First-principles data

With RPBE, we obtain for ordered W0.5Mo0.5N (space group Pmm2) a volume of 10 Å³ per atom. Calculations on Ca2TiVO6 (space group P4/mmm) with PET-OMat-S (machine-learned potential) yield a volume of 12 Å³ per atom. With r2SCAN meta-GGA, we obtain for L12 AuCu3 (space group Pm-3m) a volume of 13 Å³ per atom. Experiment gives AuCu3 (Pm-3m) a volume of 13.08 Å³/atom (diffraction). Calculations on CdRuP2 (space group R3m) with GGA-PBE yield a volume of 21 Å³ per atom. With DFT-LDA, we obtain for Sn6C5Ge (space group P3m1) (at 8 GPa) a volume of 16 Å³ per atom. Calculations on CsCl-type PdIn (-1.5% uniaxial strain along [001]) with PET-MAD-S 1.6 (machine-learned potential) yield a volume of 18 Å³ per atom. With GFN1-xTB (tight binding), we obtain for InAlPAs (space group P3m1) a volume of 24 Å³ per atom. Calculations on Sr2HfTiO6 (space group Amm2) with MACE-MPA-0 (machine-learned potential) yield a volume of 13 Å³ per atom.